Compound  Symmetry  Case  Method  Remark  Highest zone-center phonon [cm⁻¹]  observed
rutile GeO2  P42/mnm  -1.2% uniaxial strain along [001]  PET-OMAD-S (machine-learned potential)  without LO-TO splitting  813  unstrained GeO2 (rutile, P42/mnm): highest zone-centre phonon = 870 cm⁻¹ (B2g Raman)
GeSiO4  Cmmm  -  PBEsol  without LO-TO splitting  872  -
ScAlN2  P4/mmm  -  PET-MAD-S 1.6+D3(BJ) (machine-learned potential)  without LO-TO splitting  664  -
CoCu3  Cmmm  -  SevenNet-0 (machine-learned potential)  without LO-TO splitting  239  -
wurtzite InSb  -  under biaxial strain of +2% in the (10-10) plane, other dimensions fixed  PET-MAD-S 1.6 (machine-learned potential)  without LO-TO splitting  168  unstrained InSb (zinc blende, F-43m): highest zone-centre phonon = 180 cm⁻¹ (Raman spectroscopy)
Cs2CdZnO3  Pc  -  SevenNet-l3i5+D3(BJ) (machine-learned potential)  without LO-TO splitting  484  -
gamma-TiH  P42/mmc  +3% biaxial strain in the (001) plane, other dimensions held  PBE  without LO-TO splitting  1335  -
CsTlIF2  Imm2  -  PET-MAD-S 1.6 (machine-learned potential)  without LO-TO splitting  361  -
ZrSiO4  F-43m  -  PET-OMat-S (machine-learned potential)  without LO-TO splitting  1040  ZrSiO4 (zircon, tetragonal, I41/amd): highest zone-centre phonon = 1008 cm⁻¹ (Raman spectroscopy)
CaF2  P42/mnm  +3.6% biaxial strain in the (001) plane  PBE  without LO-TO splitting  381  unstrained CaF2 (fluorite, Fm-3m): highest zone-centre phonon = 320 cm⁻¹ (Raman spectroscopy)
CuBiNb2O6  Pmm2  -  MACE-MPA-0 (machine-learned potential)  without LO-TO splitting  612  -
CoAgAl  P3m1  -  EAM (force field)  without LO-TO splitting  277  -
1T-SnSe2  P-3m1  +2.25% [11-20] uniaxial strain  PET-OMat-S+D3(BJ) (machine-learned potential)  without LO-TO splitting  234  -
Lu2CoTiO6  Fm-3m  -  PET-OMat-S (machine-learned potential)  without LO-TO splitting  828  -
PbSnHf2O6  P4/mmm  -  PBEsol  without LO-TO splitting  783  -
zircon-type LuVO4  I4_1/amd  -  PET-OMat-S (machine-learned potential)  without LO-TO splitting  878  highest zone-centre phonon = 899 cm⁻¹ (Raman)